First-principles data

With PET-OMat-S (machine-learned potential), we obtain for HfNbPd (P4/nmm) a G_VRH of 38.55 GPa, a VRH Young's modulus of 105.6 GPa, a single-crystal elastic constant C11 of 173.8 GPa, a single-crystal elastic constant C12 of 101.9 GPa, a single-crystal elastic constant C13 of 114.7 GPa and a single-crystal elastic constant C33 of 210.7 GPa.

With MACE-MPA-0 (machine-learned potential), we obtain for Ta4RhCu (Cmmm) a G_VRH of 37.12 GPa, a VRH Young's modulus of 104.8 GPa, a Hill-averaged Poisson ratio of 0.412, an aggregate compressional wave velocity VP of 4.070 km/s, a polycrystalline shear wave velocity of 1.575 km/s and a Debye temperature from elastic constants of 209.0 K.

Calculations on Nb4RuMo3 (P4/mmm) with PET-MAD-S 1.6 (machine-learned potential) yield a G_VRH of 70.74 GPa, a VRH Young's modulus of 185.7 GPa, a single-crystal elastic constant C11 of 311.1 GPa, a single-crystal elastic constant C12 of 98.51 GPa, a single-crystal elastic constant C13 of 90.82 GPa and a single-crystal elastic constant C33 of 306.3 GPa.

With PET-OMat-S (machine-learned potential), we obtain for HgGa4P4Te (R3m) a G_VRH of 12.14 GPa, a VRH Young's modulus of 34.21 GPa, a single-crystal elastic constant C11 of 106.8 GPa, a single-crystal elastic constant C12 of 36.00 GPa, a single-crystal elastic constant C13 of 36.62 GPa and a single-crystal elastic constant C33 of 136.2 GPa.

With PET-OMat-S (machine-learned potential), we obtain for ZnGeN2 (I-42d) a G_VRH of 94.85 GPa, a VRH Young's modulus of 237.1 GPa, a single-crystal elastic constant C11 of 238.6 GPa, a single-crystal elastic constant C12 of 112.0 GPa, a single-crystal elastic constant C13 of 123.2 GPa and a single-crystal elastic constant C33 of 229.3 GPa.

With PET-OMat-S+D3(BJ) (machine-learned potential), we obtain for GeBiSe3 (R-3) a G_VRH of 14.36 GPa, a VRH Young's modulus of 37.04 GPa, a single-crystal elastic constant C11 of 66.49 GPa, a single-crystal elastic constant C12 of 24.94 GPa, a single-crystal elastic constant C13 of 15.81 GPa and a single-crystal elastic constant C33 of 34.99 GPa.

Experimentally, TaPtSi (Pnma) has a Debye temperature of 318 K (polycrystal, calorimetric, low-temperature specific heat). Calculations on TaPtSi (Pnma) with PET-OMAD-S (machine-learned potential) yield a G_VRH of 69.42 GPa, a VRH Young's modulus of 187.9 GPa, a Hill-averaged Poisson ratio of 0.354, an aggregate compressional wave velocity VP of 4.521 km/s, a polycrystalline shear wave velocity of 2.151 km/s and a Debye temperature from elastic constants of 292.7 K.

With MACE-MPA-0 (machine-learned potential), we obtain for CaSb2SnO6 (R3) a G_VRH of 18.92 GPa, a VRH Young's modulus of 49.36 GPa, a single-crystal elastic constant C11 of 103.7 GPa, a single-crystal elastic constant C12 of 54.37 GPa, a single-crystal elastic constant C13 of 11.38 GPa and a single-crystal elastic constant C33 of 54.67 GPa.

With DFT-PBEsol, we obtain for Na2Li2HfO4 (C2/m) a G_VRH of 45.77 GPa, a VRH Young's modulus of 113.7 GPa, a Hill-averaged Poisson ratio of 0.243, an aggregate compressional wave velocity VP of 5.353 km/s and a polycrystalline shear wave velocity of 3.121 km/s.

With PET-OMat-S (machine-learned potential), we obtain for CoPdSi4 (R-3m) a G_VRH of 44.27 GPa, a VRH Young's modulus of 120.1 GPa, a single-crystal elastic constant C11 of 206.3 GPa, a single-crystal elastic constant C12 of 114.9 GPa, a single-crystal elastic constant C13 of 108.9 GPa and a single-crystal elastic constant C33 of 184.5 GPa.

With EAM (force field), we obtain for Mo3W3Pt2 (R32) a G_VRH of 117.6 GPa, a VRH Young's modulus of 312.0 GPa, a single-crystal elastic constant C11 of 450.7 GPa, a single-crystal elastic constant C12 of 217.2 GPa, a single-crystal elastic constant C13 of 235.8 GPa and a single-crystal elastic constant C33 of 427.5 GPa.

Calculations on V3IrRh2 (C2/m) with PET-OMat-S (machine-learned potential) yield a G_VRH of 99.41 GPa, a VRH Young's modulus of 260.1 GPa, a Hill-averaged Poisson ratio of 0.308, an aggregate compressional wave velocity VP of 5.691 km/s, a polycrystalline shear wave velocity of 2.997 km/s and a Debye temperature from elastic constants of 416.2 K.

With DFT-PBEsol, we obtain for In2Ga4P3As3 (P3m1) a G_VRH of 38.74 GPa, a VRH Young's modulus of 97.87 GPa, a single-crystal elastic constant C11 of 125.4 GPa, a single-crystal elastic constant C12 of 42.62 GPa, a single-crystal elastic constant C13 of 35.82 GPa and a single-crystal elastic constant C33 of 141.3 GPa.

With PET-OMAD-S (machine-learned potential), we obtain for IrNi (P4/mmm) a G_VRH of 140.8 GPa, a VRH Young's modulus of 362.2 GPa, a single-crystal elastic constant C11 of 488.5 GPa, a single-crystal elastic constant C12 of 195.5 GPa, a single-crystal elastic constant C13 of 210.9 GPa and a single-crystal elastic constant C33 of 353.8 GPa.

Calculations on MgSc2SnO6 (R3) with rigid-ion Morse (force field) yield a G_VRH of 87.51 GPa, a VRH Young's modulus of 225.7 GPa, a single-crystal elastic constant C11 of 305.4 GPa, a single-crystal elastic constant C12 of 128.6 GPa, a single-crystal elastic constant C13 of 117.2 GPa and a single-crystal elastic constant C33 of 274.8 GPa.

With MACE-MPA-0 (machine-learned potential), we obtain for Pb2Si3C4Ge (I-4m2) (remark: doubtful: it relaxed to a cell whose proportions differ from the given one's by over 8%) a G_VRH of 43.47 GPa, a VRH Young's modulus of 117.4 GPa, a single-crystal elastic constant C11 of 207.7 GPa, a single-crystal elastic constant C12 of 64.84 GPa, a single-crystal elastic constant C13 of 112.4 GPa and a single-crystal elastic constant C33 of 184.1 GPa.

With DFT-PBEsol, we obtain for Cd4Al2AsPN8 (Pm) a G_VRH of 70.57 GPa, a VRH Young's modulus of 184.9 GPa, a frequency of the highest optical mode at Γ in the computed cell of 918.5 cm-1, an alloy formation enthalpy from the Pmn21 parent compounds Cd2AlPN4 and Cd2AlAsN4 of 4.324 meV atom⁻¹, a Hill-averaged Poisson ratio of 0.310 and an aggregate compressional wave velocity VP of 6.508 km/s.

Calculations on Sr4HfGe3O12 (P-1) with DFT (r2SCAN) yield a G_VRH of 117.7 GPa, a VRH Young's modulus of 290.9 GPa, a Hill-averaged Poisson ratio of 0.235, an aggregate compressional wave velocity VP of 7.145 km/s and a polycrystalline shear wave velocity of 4.202 km/s.

Calculations on ordered Hf0.25Zr0.75B (Cm) with MACE-MPA-0 (machine-learned potential) yield a G_VRH of 103.1 GPa, a VRH Young's modulus of 248.8 GPa, a frequency of the highest optical mode at Γ in the computed cell of 498.4 cm-1, an alloy formation enthalpy from the Cmcm parent compounds HfB and ZrB of 3.529 meV atom⁻¹, a Hill-averaged Poisson ratio of 0.207 and an aggregate compressional wave velocity VP of 6.003 km/s.

With MACE-MPA-0 (machine-learned potential), we obtain for BeHgZn2S4 (R3m) a G_VRH of 27.27 GPa, a VRH Young's modulus of 71.94 GPa, a single-crystal elastic constant C11 of 101.6 GPa, a single-crystal elastic constant C12 of 44.21 GPa, a single-crystal elastic constant C13 of 42.78 GPa and a single-crystal elastic constant C33 of 139.6 GPa.

Calculations on VW3CN3 (Pmm2) with PET-OMat-S (machine-learned potential) yield a G_VRH of 211.5 GPa, a VRH Young's modulus of 530.5 GPa, a Hill-averaged Poisson ratio of 0.254, an aggregate compressional wave velocity VP of 6.866 km/s, a polycrystalline shear wave velocity of 3.943 km/s and a Debye temperature from elastic constants of 604.9 K.

Calculations on Ti2Ru6B (Fm-3m) with SevenNet-0 (machine-learned potential) yield a G_VRH of 18.47 GPa, a VRH Young's modulus of 54.00 GPa, a single-crystal elastic constant C11 of 290.5 GPa, a single-crystal elastic constant C12 of 210.6 GPa, a single-crystal elastic constant C44 of 10.37 GPa and a Hill-averaged Poisson ratio of 0.462.

With rigid-ion Morse (force field), we obtain for Zn2TiGeO6 (R3) a G_VRH of 113.8 GPa, a VRH Young's modulus of 290.9 GPa, a frequency of the highest optical mode at Γ in the computed cell of 853.9 cm-1, an alloy formation enthalpy from the R3c parent compounds ZnTiO3 and ZnGeO3 of 1.979 meV atom⁻¹, a Hill-averaged Poisson ratio of 0.279 and an aggregate compressional wave velocity VP of 7.928 km/s.

With DFT-PBEsol, we obtain for CaHfSe3 (P-1) a G_VRH of 19.49 GPa, a VRH Young's modulus of 49.11 GPa, a Hill-averaged Poisson ratio of 0.260, an aggregate compressional wave velocity VP of 3.198 km/s and a polycrystalline shear wave velocity of 1.822 km/s.

With MACE-MPA-0 (machine-learned potential), we obtain for Mg4LaCd (P4/mmm) a G_VRH of 14.70 GPa, a VRH Young's modulus of 38.86 GPa, a single-crystal elastic constant C11 of 39.57 GPa, a single-crystal elastic constant C12 of 31.82 GPa, a single-crystal elastic constant C13 of 34.31 GPa and a single-crystal elastic constant C33 of 54.84 GPa.

With MACE-MPA-0 (machine-learned potential), we obtain for Zn2SnSiAs2P2 (P1) a G_VRH of 32.06 GPa, a VRH Young's modulus of 83.56 GPa, a frequency of the highest optical mode at Γ in the computed cell of 421.5 cm-1, an alloy formation enthalpy from the I-4 parent compounds Zn2SnSiAs4 and Zn2SnSiP4 of -1.523 meV atom⁻¹, a Hill-averaged Poisson ratio of 0.303 and an aggregate compressional wave velocity VP of 5.041 km/s.

Measurements on MgGeO3 (ilmenite structure, R-3) find a longitudinal speed of sound of 7.97 km/s (polycrystal) and a transverse speed of sound of 4.21 km/s (polycrystal). Calculations on magnesium metagermanate (C2/m) with PET-MAD-S 1.6 (machine-learned potential) yield a G_VRH of 75.55 GPa, a VRH Young's modulus of 189.6 GPa, a Hill-averaged Poisson ratio of 0.255, an aggregate compressional wave velocity VP of 7.188 km/s, a polycrystalline shear wave velocity of 4.122 km/s and a Debye temperature from elastic constants of 616.2 K.

With DFT-PBEsol, we obtain for SrGaSb (P3m1) a G_VRH of 20.23 GPa, a VRH Young's modulus of 52.06 GPa, a single-crystal elastic constant C11 of 75.55 GPa, a single-crystal elastic constant C12 of 27.01 GPa and a single-crystal elastic constant C13 of 30.48 GPa.

Calculations on CuSnAs2 (I-42d) with SevenNet-0 (machine-learned potential) yield a G_VRH of 8.17 GPa, a VRH Young's modulus of 23.40 GPa, a single-crystal elastic constant C11 of 65.04 GPa, a single-crystal elastic constant C12 of 53.73 GPa, a single-crystal elastic constant C13 of 53.77 GPa and a single-crystal elastic constant C33 of 68.72 GPa.

Calculations on NaAgS (F-43m) with DFT-PBEsol yield a G_VRH of 20.50 GPa, a VRH Young's modulus of 54.15 GPa, a single-crystal elastic constant C11 of 80.69 GPa, a single-crystal elastic constant C12 of 35.19 GPa and a single-crystal elastic constant C44 of 19.12 GPa.

With DFT-PBEsol, we obtain for double perovskite Ba2MgTeO6 a G_VRH of 79.94 GPa, a VRH Young's modulus of 197.8 GPa, a Hill-averaged Poisson ratio of 0.237, an aggregate compressional wave velocity VP of 5.962 km/s and a polycrystalline shear wave velocity of 3.500 km/s.

Calculations on ordered Mg0.75Hg0.25O (P4/mmm) with SevenNet-l3i5 (machine-learned potential) yield a G_VRH of 53.71 GPa, a VRH Young's modulus of 142.8 GPa, a single-crystal elastic constant C11 of 243.7 GPa, a single-crystal elastic constant C12 of 94.26 GPa, a single-crystal elastic constant C13 of 101.4 GPa and a single-crystal elastic constant C33 of 181.7 GPa.